Compound; Symmetry; Case; Functional; Cell volume per atom [Å^3/atom]; lab value
Ti2ZnGa; I4/mmm; -; LAK; 16; -
CsKH2I4; I422; -; PBEsol; 38; -
AgAlO2; Pna21; -; HSE06; 13; volume 12.73 Å³/atom (diffraction)
Sr3SeO6; R-3; -; PET-OMat-S+D3(BJ) (machine-learned potential); 14; -
ZrTaV10; C2/m; -; PBEsol; 14; -
Ti4MoPt; P4/mmm; -; PBEsol; 16; -
InGa3P3Sb; P3m1; -0.8% isotropic strain within the (11-20) plane; r2SCAN+D3(BJ)-ATM+SOC; 23; -
indium niobate (InNbO4); Cmcm; -; r2SCAN; 15; InNbO4 (P2/c): volume 11.96 Å³/atom (diffraction)
MgSn4Se5; R-3m; -0.5% isotropic strain within the (0001) plane; PBEsol; 25; -
LaIr2P2; I4/mmm; at p = 6 GPa; PBEsol; 17; -
W3Cr; Fm-3m; -; revTPSS; 14; -
Ti3Ir2NiAl3; P-62m; +4.5% isotropic strain within the (0001) plane; LDA; 15; -
IrPtSn4; P4/mmm; -1.6% isotropic strain within the (001) plane; r2SCAN; 22; -
Y2ScInN4; P4/mmm; -; r2SCAN; 13; -
Sr5SSe4; I4/mmm; at p = 3 GPa; MACE-MPA-0 (machine-learned potential); 29; -
Pb2SiGe2C; P3m1; -; LDA; 22; -